Compound; Symmetry; Theory; Result; experiment
AgInTe4Zn2; I-42m, no. 121; HSE06; calculated Eg (direct) 1.53 eV; -
CsGaHgSe3; C2/c, no. 15; HSE06; calculated Eg (direct) 2.02 eV; -
chromium(III) sulfide; R-3c, no. 167; HSE06; calculated Eg (direct) 1.59 eV; Cr2S3 (R-3): band gap 0.98 eV (powder, UV-Vis absorption)
mercury indium selenide; Fd-3m, no. 227; HSE06; calculated Eg (direct) 0.64 eV; HgIn2Se4 (I-4): band gap 1.45 eV
Hf2O8SiTi; I-4, no. 82; HSE06; calculated Eg (direct) 5.25 eV; -
Be2S4Si; P-42m, no. 111; HSE06; calculated Eg (direct) 3.87 eV; -
Al3ILi4Te6; R3, no. 146; HSE06; calculated Eg (direct) 3.47 eV; -
wurtzite GeC; P63mc; HSE06; "calculated Eg (direct) 3.99 eV; crystal density 5.93 g cm⁻³"; -